With DFT-HSE06, we obtain for Ho3Ce5N8 (R-3m) (remark: 4f moments left out) a maximum absolute site-projected moment within Ce spheres of 0.88 μB.

Calculations on tetragonal spinel copper(II) chromite with DFT-HSE06 yield a maximum absolute site-projected moment within Cr spheres of 2.46 μB and a maximum absolute site-projected moment within Cu spheres of 0.74 μB. As measured, it has an ordered moment of 2.61 μB (for Cr, the total of its ferrimagnetic and antiferromagnetic components, at 2 K, by neutron diffraction, on a powder) and an ordered moment of 0.85 μB (for Cu, at 2 K, by neutron diffraction, on a powder).

With DFT-HSE06, we obtain for Cs2Co3CrF12 (R-3m) a maximum absolute site-projected moment within Co spheres of 2.91 μB, a maximum absolute site-projected moment within Cr spheres of 2.42 μB and a maximum absolute site-projected moment within F spheres of 0.11 μB.

With DFT-HSE06, we obtain for CrMnI4 (C2/m) a maximum absolute site-projected moment within Mn spheres of 4.59 μB and a maximum absolute site-projected moment within Cr spheres of 3.71 μB.

Calculations on CoCaO3 (P-1) with DFT-HSE06 yield a maximum absolute site-projected moment within Co spheres of 0.97 μB.

Calculations on piemontite (Ca2MnAl2Si3O13H) with DFT-HSE06 yield a maximum absolute site-projected moment within Mn spheres of 3.30 μB.

With DFT-HSE06, we obtain for Rb5OsO6 (C2/m) a maximum absolute site-projected moment within Os spheres of 0.43 μB.

With DFT-HSE06, we obtain for Fe5O4F8 (Cmmm) a maximum absolute site-projected moment within Fe spheres of 4.07 μB and a maximum absolute site-projected moment within F spheres of 0.15 μB.

Calculations on FeAlO(PO4) (P21/c) with DFT-HSE06 yield a maximum absolute site-projected moment within Fe spheres of 3.42 μB.

Calculations on SnMnLa2O6 (R-3) with DFT-HSE06 yield a maximum absolute site-projected moment within Mn spheres of 4.22 μB.

With DFT-HSE06, we obtain for RhMgF6 (R-3) a maximum absolute site-projected moment within Rh spheres of 0.62 μB.

Calculations on VInTl2Cl6 (P-1) with DFT-HSE06 yield a maximum absolute site-projected moment within V spheres of 1.75 μB.